Calculated properties

monoclinic HfO2 (P21/c, monoclinic)
functional: SevenNet-0 (machine-learned potential)
volume: 11.6 Å³ per atom
experiment: volume = 11.53 Å³/atom (diffraction)

Ba4 Ge1 Se1 Te4 (R3m, rhombohedral)
functional: MACE-MPA-0 (machine-learned potential)
volume: 39.3 Å³ per atom

rocksalt ZnTe
functional: SevenNet-l3i5 (machine-learned potential)
energy relative to the P63mc (form 1) structure: 299.4 meV/atom

Pt3PdGeSi3 (Pm), at 16 GPa
functional: PET-OMat-S (machine-learned potential)
volume: 14.4 Å³ per atom

silver lanthanum telluride AgLaTe2 (R-3m, rhombohedral)
functional: PBE
density: 6.573 g/cm³
mean distance to the nearest neighbour: 3.145 Å
lattice constant a: 4.629 Å
lattice constant c: 20.50 Å
mean distance from the Ag site to its 6 nearest neighbours: 3.116 Å

ZrSiGe2 (P-4m2)
functional: PBEsol
remark: without LO-TO splitting
highest zone-center phonon frequency: 325 cm⁻¹

Ge4 S2 Se3 Sn1 (R3m, rhombohedral), (10-10)-plane biaxial strain: +1%
functional: PET-OMat-S (machine-learned potential)
volume: 24.0 Å³ per atom

cubic perovskite KNiF3 (Pm-3m)
functional: PBEsol+U
remark: not the ground state
net magnetic moment: 0.40 μB per atom

ScInAlN3 (I4mm)
functional: PBE
hole mass (harmonic mean over directions): 0.716 m_e

Fe-Pd-Ni compound FePdNi (Imm2, orthorhombic), -3% uniaxial deformation along [010], cell otherwise fixed
functional: PBEsol
mean distance to the nearest neighbour: 2.488 Å
shortest distance from Fe to its first shell of neighbours: 2.450 Å
longest distance from Fe to its first shell of neighbours: 2.809 Å

Al2 B3 Ga1 N6 (P3m1, trigonal)
functional: WC
formation energy: -1.11 eV per atom

TiSi2-type RuAl2
functional: MACE-MPA-0 (machine-learned potential)
bulk modulus: 184 GPa

RbPb2PBr2 (P-6m2)
functional: PET-MAD-S 1.6 (machine-learned potential)
remark: without LO-TO splitting
highest zone-center phonon frequency: 224 cm⁻¹

Hf2 O8 Si1 Sn1 (I-4m2, tetragonal)
functional: PBEsol
computed smallest direct gap: 3.257 eV

BiSbO4 (Cmmm), at 4 GPa
functional: PBE
lattice constant a: 7.137 Å
lattice constant b: 7.337 Å
lattice constant c: 3.298 Å
density: 7.592 g/cm³
mean distance to the nearest neighbour: 2.062 Å
shortest distance from O to its first shell of neighbours: 1.961 Å

Ag2CoGaF7 weberite
functional: PBE+U
formation energy: -2.17 eV per atom

Cd1 In2 Se2 Te2 (C2, monoclinic), +3% uniaxial strain parallel to [100]
functional: SevenNet-l3i5 (machine-learned potential)
energy relative to the unstrained cell: 3.653 meV/atom
uniaxial stress, positive in tension: 1.100 GPa

calcium lead iodide CaPb3I8, 2D sheet, isotropic in-plane strain of +3%
functional: r²SCAN+rVV10
remark: without LO-TO splitting
highest zone-center phonon frequency: 168 cm⁻¹

Ag1 Cl1 O4 Pb4, 2D sheet
functional: PBEsol
ionization potential: 5.71 eV

C3 Ge1 Pb2 (P3m1, trigonal)
functional: rev-vdW-DF2
density of states within about 0.2 eV of the Fermi level: 0.223 states/eV per atom

F1 Ga1 H1 (F-43m, cubic), at a pressure of 12 GPa
functional: LDA
density of states within about 0.2 eV of the Fermi level: 0.509 states/eV per atom
mean Fermi velocity: 3.264 10⁵ m/s

wurtzite LiI
functional: PET-OMAD-S (machine-learned potential)
volume: 31.8 Å³ per atom
experiment: LiI (Fm-3m): volume = 27.00 Å³/atom (diffraction)

Ti-Al compound TiAl (P4/nmm, tetragonal), +3% uniaxial strain parallel to [110]
functional: PBEsol
lattice constant a: 2.970 Å
lattice constant c: 7.344 Å
density: 3.838 g/cm³
mean distance to the nearest neighbour: 2.729 Å
shortest distance from Ti to its first shell of neighbours: 2.729 Å
longest distance from Ti to its first shell of neighbours: 2.970 Å
experiment: unstrained TiAl (P4/mmm): density = 3.8 g/cm³

Sn3GeSi2N8 (Pm), +1.5% biaxial strain in the (100) plane
functional: r²SCAN
volume: 13.7 Å³ per atom

h-BN (P63/mmc)
functional: HSE06
computed band gap: 4.78 eV
experiment: optical gap = 5.9 eV (hexagonal (hBN), electron energy loss spectroscopy)

cubic perovskite PbTiO3
functional: r²SCAN
remark: doubtful: it includes the strain energy of another functional's geometry
formation energy: -2.56 eV per atom
experiment: PbTiO3 (macedonite, P4mm): formation enthalpy = -1198.7 kJ/mol (298.15 K)

Co-Ga-Sn compound Co2GaSn (P4/mmm, tetragonal)
functional: LDA
computed band gap: 0.00 eV

C1 N5 V6 (P2/m, monoclinic), biaxially strained by +2% in the (001) plane, cell otherwise fixed
functional: LDA
density of states within about 0.4 eV of the Fermi level: 0.846 states/eV per atom

L12 MnPt3
functional: PET-OMat-S (machine-learned potential)
longitudinal speed of sound in a polycrystal: 4.044 km/s
transverse speed of sound in a polycrystal: 2.052 km/s
elastic Debye temperature: 277.1 K

α-quartz GeO2 (P3221, trigonal), -0.75% uniaxial strain parallel to [1-100]
functional: HSE06@PBE
computed band gap: 5.29 eV
experiment: unstrained GeO2 (hexagonal, quartz type, P3121): band gap = 6.6 eV

copper zirconium phosphide Cu2ZrP2 (P-3m1, trigonal), +1.2% uniaxial strain parallel to [0001]
functional: LDA
volume: 14.8 Å³ per atom

VNbN2 (P321), on the lattice of TaNbN2
functional: PBE
density of states within about 0.4 eV of the Fermi level: 0.303 states/eV per atom